{"formula": "reidite (zirconium orthosilicate)", "xc": "HSE06+BSE", "electron–hole binding energy of the lowest direct excitonic state [eV]": 0.940, "energy of the lowest optically active exciton [eV]": 5.140, "energy at which optical absorption first reaches 10 per micrometre [eV]": 5.015, "reflectance at 589 nm [%]": 11.86, "index of refraction at 589 nm": 2.051, "measured": "ZrSiO4 (zircon, I41/amd): refractive index 1.94 (single crystal, at 589 nm)"}
{"formula": "potassium gallium disulfide", "sg": "C2", "xc": "HSE06+BSE", "electron–hole binding energy of the lowest direct excitonic state [eV]": 1.226, "n_BSE(589 nm)": 2.079}
{"formula": "CaMgSbI", "case": "sheet", "xc": "HSE06+BSE", "electron–hole binding energy of the lowest direct excitonic state [eV]": 0.463}
{"formula": "Li1 Na1 O6 Ta2", "sg": "R3", "case": "periodic 2/2 multilayer", "xc": "G0W0+BSE", "electron–hole binding energy of the lowest direct excitonic state [eV]": 0.571, "n_BSE(589 nm)": 2.268}
{"formula": "strontium dioxide", "sg": "C2/c", "xc": "G0W0+BSE", "electron–hole binding energy of the lowest direct excitonic state [eV]": 2.900, "energy of the lowest optically active exciton [eV]": 5.578, "n_BSE(589 nm)": 1.741}
{"formula": "LiNbO3-type zinc metatitanate", "sg": "R3c", "xc": "HSE06+BSE", "electron–hole binding energy of the lowest direct excitonic state [eV]": 0.475, "energy of the lowest optically active exciton [eV]": 4.213, "n_BSE(589 nm)": 2.440}
{"formula": "wolframite-type magnesium tungsten oxide", "sg": "P2/c", "xc": "HSE06+BSE", "electron–hole binding energy of the lowest direct excitonic state [eV]": 1.281, "energy of the lowest optically active exciton [eV]": 3.910, "n_BSE(589 nm)": 2.150, "measured": "refractive index 2.167 (at 1064 nm, greatest principal value, prisms)"}
{"formula": "scheelite-type BaMoO4", "sg": "I41/a", "xc": "HSE06+BSE", "electron–hole binding energy of the lowest direct excitonic state [eV]": 1.999, "energy of the lowest optically active exciton [eV]": 3.837, "n_BSE(589 nm)": 1.990}